Calculated properties

compound & space group & case & functional & volume [Å³/atom] & experiment \\
\hline
In$_{3}$Al$_{3}$Mg$_{2}$ & C222 & - & TM & 20.1 & - \\
Sn$_{3}$Ag$_{6}$Au$_{2}$Cu & C2/m & - & DFT-HSE06 & 18.6 & - \\
ZnMgO$_{2}$ & I4$_{1}$/amd & - & WC & 9.6 & - \\
3R-MoS$_{2}$ & R3m & at 1 GPa & vdW-DF-cx & 17.2 & MoS2 (R3m) at ambient pressure: volume 17.68 Å³/atom (diffraction) \\
Rb3NaAuICl2 & Pm & - & DFT-r2SCAN & 37.1 & - \\
AlSiCN & P3m1 & -2.4% uniaxial strain along [11-20] & AM05 & 10.3 & - \\
RuNa$_{2}$I$_{6}$ & R$\bar{3}$ & - & rVV10 & 34.5 & - \\
HfTaAl2 & Cmmm & - & DFT-r2SCAN & 17.5 & - \\
VTiTa$_{2}$N$_{4}$ & P4mm & - & r²SCAN+rVV10 & 9.9 & - \\
WZrNb & Imma & - & DFT-PBEsol & 18.8 & - \\
Au$_{3}$Mo & P6$_{3}$/mmc & - & DFT-PBEsol & 16.7 & - \\
SnGe & R-3m & at 1 GPa & DFT (LDA) & 28.1 & - \\
SnMgSeO$_{6}$ & P312 & - & SevenNet-0+D3(BJ) (machine-learned potential) & 11.2 & - \\
Al$_{2}$Mo & Cmmm & - & DFT-PBEsol & 14.9 & - \\
NbPd2 & Immm & at 2 GPa & TM & 15.3 & - \\
Ag$_{2}$LiSi & Fm$\bar{3}$m & - & DFT-r2SCAN & 15.1 & - \\
tetragonal IrV & - & - & DFT-HSE06 & 13.4 & volume 13.79 Å³/atom (diffraction) \\
HfZr2S6 & C2/m & - & rVV10 & 23.0 & - \\
V2TaNbC4 & P2/m & - & PET-OMat-S (machine-learned potential) & 10.2 & - \\
SnInNb$_{6}$ & Pm$\bar{3}$ & +2% uniaxial strain along [001] & DFT-r2SCAN & 18.8 & - \\
AgNb2B6 & P6/mmm & - & DFT-r2SCAN & 9.6 & - \\
Zn$_{3}$AuPd$_{2}$ & P4/mmm & at 10 GPa & DFT-r2SCAN & 13.7 & - \\
BaCuZnAl & R3m & - & DFT-r2SCAN & 24.0 & - \\
WC-type NbN & - & - & vdW-DF3-opt2 & 10.8 & volume 10.44 Å³/atom (diffraction) \\